{"compound": "Cs4PdBr2", "space_group": "I-42d", "method": "HSE06", "theoretical minimum vertical gap between the valence and conduction bands [eV]": 1.78}
{"compound": "lithium calcium aluminum fluoride (LiCAF)", "experiment": "optical gap = 11.07 eV (VUV absorption edge at 112 nm)", "method": "HSE06", "theoretical bandgap energy [eV]": 10.22}
{"compound": "NiPa₂AsP", "space_group": "P6₃/mmc", "method": "r2SCAN", "calculated density [g/cm³]": 10.66, "energy relative to the most stable decomposition products [meV per atom]": 5, "cohesion energy [eV/atom]": 5.91, "density of states at the Fermi level [per eV per atom]": 0.27}
{"compound": "NbO2", "space_group": "P21/c", "method": "r²SCAN+rVV10", "maximum local magnetic moment [μB]": 0.32, "spontaneous magnetization [T]": 0.00, "modulus of the electron spin polarization P(E_F) [%]": 0.0, "energy gain of the FM state over the most stable alternative spin configuration [meV per magnetic atom]": -29}
{"compound": "Fe₇O₁₂", "space_group": "Im3̄", "method": "r2SCAN", "remark": "the magnetic order is undecided", "maximum local magnetic moment [μB]": 3.69, "spontaneous magnetization [T]": 0.00, "energy gain of the FM state over the most stable alternative spin configuration [meV per magnetic atom]": -206}
{"compound": "CoF3", "space_group": "C2/c", "system": "transition: Néel", "experiment": "CoF3 (rhombohedral): Néel temperature = 460 K (G-type)", "method": "r²SCAN+U fit to orders, Monte Carlo", "T_N from exchange constants fitted to spin-configuration energies [K]": 370}
{"compound": "LiPbCu2F7", "space_group": "Cc", "method": "a study of an altermagnet's splitting in HSE06 (with r²SCAN's k-mesh correction)", "remark": "from a coarse k-mesh", "mean AM spin splitting at the HSE06 level [eV]": 0.038}
{"compound": "Li(NH3)Cl", "space_group": "P21", "method": "optB86b-vdW", "magnetization M [μB/atom]": 0.00}
{"compound": "Ca2CrWO6", "space_group": "P21/c", "method": "PBE", "calculated density [g/cm³]": 5.96, "energy relative to the most stable decomposition products [meV per atom]": 35, "cohesion energy [eV/atom]": 6.01, "density of states at the Fermi level [per eV per atom]": 0.22}
{"compound": "PbCd4HfO8", "space_group": "P2/m", "method": "r2SCAN", "calculated density [g/cm³]": 8.69, "energy relative to the most stable decomposition products [meV per atom]": 26, "cohesion energy [eV/atom]": 4.32}
{"compound": "NaPS₃", "space_group": "P2₁/m", "method": "r2SCAN", "B_0 [GPa]": 13}
{"compound": "In₃ZnAsS₄", "space_group": "P1", "method": "r2SCAN", "calculated density [g/cm³]": 4.40, "energy relative to the most stable decomposition products [meV per atom]": 26, "cohesion energy [eV/atom]": 3.30}
{"compound": "VCrLiTe₃", "space_group": "R3̄", "method": "r²SCAN+rVV10", "calculated density [g/cm³]": 6.04, "energy relative to the most stable decomposition products [meV per atom]": 30, "cohesion energy [eV/atom]": 3.65}
{"compound": "WOsLiO₆", "space_group": "P321", "method": "HSE06", "theoretical minimum vertical gap between the valence and conduction bands [eV]": 1.75, "calculated density [g/cm³]": 8.67}
{"compound": "MoTiBa₂O₆", "space_group": "I4/mmm", "method": "r²SCAN+U", "B_0 [GPa]": 177}
{"compound": "HfMgRbF₇", "space_group": "Cmcm", "method": "r2SCAN", "formation energy [eV/atom]": -3.85}
{"compound": "LiCaI3", "space_group": "R3c", "method": "r²SCAN+rVV10", "magnetization M [μB/atom]": 0.00}
{"compound": "hexagonal gadolinia", "method": "r2SCAN", "maximum local magnetic moment [μB]": 6.83, "spontaneous magnetization [T]": 0.00, "energy gain of the FM state over the most stable alternative spin configuration [meV per magnetic atom]": -5}
{"compound": "beryllium telluride", "space_group": "Pm3̄n", "experiment": "BeTe (F-43m): band gap = 2.8 eV (indirect)", "method": "HSE06", "theoretical bandgap energy [eV]": 2.38}
{"compound": "aluminium tantalate", "space_group": "P2/c", "method": "PBE", "formation energy [eV/atom]": -2.89}
{"compound": "PbMgLi₂", "space_group": "Fm3̄m", "method": "r²SCAN+rVV10", "formation energy [eV/atom]": -0.30}
{"compound": "chromium tetrafluoride", "space_group": "I4₁md", "method": "r²SCAN+U", "conduction-band-edge exchange splitting ΔE_ex [eV]": 0.00}
{"compound": "GaMgLa", "space_group": "P6̄2m", "method": "r2SCAN", "formation energy [eV/atom]": -0.55}
{"compound": "GaBP₂O₈", "space_group": "I4̄", "method": "r2SCAN", "theoretical bandgap energy [eV]": 6.22}